{"formula": "LaScO3", "sg": "R32, rhombohedral", "xc": "SevenNet-l3i5 (machine-learned potential)", "mean atomic volume [A^3/atom]": 14.6, "experiment": "LaScO3 (Pnma): volume 13.31 Å³/atom (diffraction)"}
{"formula": "ordered GeS0.5Te0.5", "sg": "Pm, monoclinic", "xc": "PET-OMat-S (machine-learned potential)", "remark": "without LO-TO splitting", "top zone-centre optical mode [cm-1]": 255}